Relaxed structures from a DFT study of interstitial Al in GaN (P63mc)

They can include metastable forms and reference structures, such as a clean host or a free molecule. Learned potentials proposed many of the starting structures, and made any amorphous part.

A periodic cell (AlGa36N36, charge +3), relaxed in r2SCAN:
73
Lattice="9.5516 0 0 4.7758 8.2719 0 0 0 10.3689" pbc="T T T"
Ga 3.158 1.836 0.02
Ga 6.384 1.835 0.02
Ga 9.551 0.514 0.882
N 4.769 4.601 1.929
N 7.948 4.618 1.924
N 11.14 4.619 1.924
N 9.545 7.379 1.923
N 6.272 7.463 1.876
N 12.813 7.46 1.877
N 3.174 1.853 1.962
N 6.361 1.854 1.961
N 9.543 1.814 2.198
Ga 7.957 6.46 2.546
Ga 11.133 6.461 2.547
Ga 4.768 0.94 2.586
Ga 3.182 3.696 2.581
Ga 6.355 3.696 2.582
Ga 9.545 3.713 2.582
Ga 4.767 6.395 2.606
Ga 1.682 0.996 2.788
Ga 7.854 0.994 2.785
N 4.772 0.938 4.531
N 3.189 3.682 4.523
N 6.358 3.684 4.524
N 4.774 6.439 4.533
N 7.945 6.468 4.485
N 11.154 6.467 4.485
N 9.549 3.701 4.555
N 1.599 0.934 4.689
N 7.944 0.935 4.687
Ga 7.932 4.626 5.115
Ga 11.166 4.625 5.115
Ga 9.55 7.373 5.138
Ga 3.221 1.871 5.207
Ga 6.323 1.873 5.207
Ga 9.546 1.885 5.216
Ga 4.773 4.594 5.171
Ga 6.364 7.33 5.181
Ga 12.734 7.331 5.18
N 4.767 4.57 7.123
N 7.906 4.624 7.062
N 11.18 4.622 7.061
N 6.355 7.308 7.131
N 12.736 7.31 7.13
N 9.545 7.361 7.096
N 3.195 1.841 7.156
N 6.338 1.844 7.155
N 9.542 1.87 7.316
Ga 9.543 3.888 7.625
Ga 1.671 0.843 7.651
Ga 7.862 0.846 7.65
Ga 4.768 6.386 7.747
Ga 7.973 6.43 7.724
Ga 11.118 6.429 7.723
Ga 4.768 0.911 7.794
Ga 3.176 3.679 7.77
Ga 6.357 3.682 7.77
Al 9.544 1.975 9.282
N 9.548 3.741 9.607
N 1.484 0.907 9.746
N 4.771 0.92 9.742
N 8.06 0.902 9.747
N 3.165 3.655 9.719
N 6.382 3.656 9.718
N 4.776 6.395 9.706
N 8.008 6.396 9.676
N 11.095 6.398 9.677
Ga 6.445 7.215 10.248
Ga 7.969 4.562 10.35
Ga 11.128 4.562 10.349
Ga 12.657 7.215 10.25
Ga 4.773 4.543 10.359
Ga 9.551 7.359 10.354
